According to M06-SX, B4PN3 (space group No. 44) has an orientationally averaged effective hole mass (harmonic average) of 0.764 m_0.
At the r2SCAN+SOC level, a Si-on-Sn substitution (SiSn) in CaLa2CSn (space group No. 10) (sublattice concentration 1/6) shows a density of electronic states g(E) within roughly 0.4 eV on either side of the Fermi level of 0.288 states/eV per atom.
According to mBEEF, the Sn2ZnBa (0 0 1) surface (space group No. 63) (slab thickness = 9.5 Å) has a work function φ of 3.64 eV.
At the PBEsol level, VAu2 (space group Cmcm) shows a b-axis length of 4.788 Å, a unit-cell parameter c of 4.731 Å, a calculated density of 15.32 g cm⁻³, an average nearest-neighbor distance ⟨d_NN⟩ of 2.747 Å and a mean Au–neighbor distance (10 nearest neighbors) of 2.801 Å. As measured, it has a = 8.482, b = 4.81, c = 4.684 Å (diffraction, on the paper's own axes).
At the LDA level, Au2MgCa (space group No. 166) shows a density of electronic states g(E) within roughly 0.2 eV on either side of the Fermi level of 0.461 states/eV per atom and an average v_F of 7.485 10⁵ m/s.
According to PBEsol, the GdS2 (0 0 1) surface (space group No. 14) (slab thickness = 11.6 Å) has a net magnetization of 2.33 μB/atom.
According to r2SCAN, GaPt2Fe (space group No. 139) has a B_0 of 209 GPa.
According to DD-RSH-CAM, a Be-on-Mg substitution (BeMg) (2-fold site) in MgB7 (space group No. 12) (sublattice concentration 1/8) has a calculated largest spacing between adjacent energy levels near the Fermi level of 1.945 eV and a calculated ε(lowest unoccupied) − ε(highest occupied) of 1.945 eV. As measured, undoped MgB7 (Imma) has a band gap of 1.9 eV (single crystal, UV-vis spectroscopy).
According to MACE-MPA-0 (machine-learned potential), Ni2V (space group No. 12) has a mean atomic volume of 11.6 Å³/atom. As measured, Ni2V (Immm) has a volume of 11.57 Å³/atom (diffraction).
According to HSE12, a Ge-on-Si substitution (GeSi) in Au2ScMgSi2 (space group No. 38) (sublattice concentration 1/8) has a density of electronic states g(E) within roughly 0.4 eV on either side of the Fermi level of 0.236 states/eV per atom.
According to HSE06, the CoLaN3 (1 0 0) surface (space group No. 2) (slab thickness = 16.2 Å) has a γ_surf of 0.58 J/m2.
According to r2SCAN, neutral antisite Ca on the Mn sublattice (CaMn) in Mn2CaBaO5 (space group No. 123) (calculated in a cell of 36 atoms) (remark: not the ground state) has a mean outward displacement of first-shell atoms from the defect site of 0.183 Å and a largest displacement of a host atom of 0.216 Å.
At the r2SCAN+D3(BJ) level, a sheet of TaPtS2Se2 (space group Cm) (1 layer) shows a ΔE_f of -0.62 eV/atom.
According to PBEsol+DMFT, NiMg2O3 (space group No. 164) has a largest long-lived d-shell local moment in the paramagnetic state of 1.887 μ_B and an instantaneous d-shell moment (maximum over sites) of 1.915 μ_B.
At the PBEsol level, Zn2CsBO3Cl2 (space group No. 155) shows a ΔE_f of -1.88 eV/atom.
According to PBEsol, Al4Ir2CoNi (space group C2/m) has a mean atomic volume of 12.6 Å³/atom.
At the HSE06 level, a Cd-on-Al substitution (CdAl) (site 3 of 5) in Al12Ga3Zn (space group No. 123) (sublattice concentration 1/24) shows a density of electronic states g(E) within roughly 0.4 eV on either side of the Fermi level of 0.319 states/eV per atom.
According to r2SCAN, a Co-on-Ir substitution (CoIr) in Bi2IrMg6 (space group No. 157) (sublattice concentration 1/6) (remark: doubtful) has a total spin magnetic moment of the cell of 0.654 μ_B.
According to r2SCAN+rVV10, the (010) surface of TiTaO4 (space group P21/c) (9.4 Å film) has an ionization energy of 4.60 eV.
According to PBEsol, the BiSrO2Br (0 1 0) surface (space group No. 11) (slab thickness = 10.6 Å) has a CBM depth below vacuum of 2.11 eV.
At the HSE06 level, a neutral vacant Hf site (VHf) in Hf2YCa3As6 (space group No. 12) (36-atom supercell, referenced to the pure elements) (remark: doubtful: it includes the strain energy of another functional's geometry) shows a formation enthalpy of 7.24 eV.
At the r2SCAN level, the GaIrRuCr (1 1 0) surface (space group No. 216) (slab thickness = 8.4 Å) (remark: not the ground state; doubtful) shows a γ_surf of 2.42 J/m2.
According to HSE06, a (100) surface slab of NiRu2Mo (thickness ≈ 8 Å, indexed as {11-20} in the underlying hexagonal cell, Cu substituted for the outermost Ni) has a work function φ of 4.32 eV.
At the HSE12s level, a neutral C interstitial defect (C_i) in In9Mg2Sr (space group No. 123) (calculated in a cell of 24 atoms) shows a density of electronic states g(E) within roughly 0.4 eV on either side of the Fermi level of 0.367 states/eV per atom.
According to MVS, the VSiSb (1 0 0) surface (space group No. 129) (slab thickness = 3.5 Å) has a work function φ of 4.49 eV.
At the PBEsol level, a neutral Fe vacancy (site 1 of 2) in Ta4CrFe3 (space group P4/mmm) (32-atom cell, from the pure elements) shows a formation enthalpy of 1.62 eV.
According to HSE06, a neutral vacant Sr site (VSr) in ZnSrSb2 (space group No. 139) (calculated in a cell of 40 atoms) has a calculated ε(lowest unoccupied) − ε(highest occupied) of 0.000 eV.
According to r2SCAN+D3(BJ), Bi3SeS3 (space group No. 11) has a density of electronic states g(E) within roughly 0.4 eV on either side of the Fermi level of 0.257 states/eV per atom.
According to r2SCAN, a Ge-on-Si substitution (GeSi) (site 2 of 5) in SnSi4 (space group No. 8) (sublattice concentration 1/24) has an a of 6.933 Å, a b-axis length of 20.11 Å, a unit-cell parameter c of 4.004 Å, a mean distance between the dopant and its 4 nearest neighbours of 2.421 Å and a relative change in volume per atom of 0.399 %.
According to r2SCAN, a neutral vacant Sn site (VSn) (4-fold site) in Sn5Ag6 (space group No. 12) (calculated in a cell of 33 atoms) has a density of electronic states g(E) within roughly 0.4 eV on either side of the Fermi level of 0.342 states/eV per atom.
According to PBEsol, a Pb-on-In substitution (PbIn) in InPd6Mn (space group No. 123) (sublattice concentration 1/4) has a substitution energy E_sub of 0.70 eV.
At the HSEsol+SOC level, the TeO2 (0 1 0) surface (space group No. 43) (slab thickness = 10.6 Å) (remark: doubtful: it includes the strain energy of another functional's geometry) shows a γ_surf of 0.48 J/m2.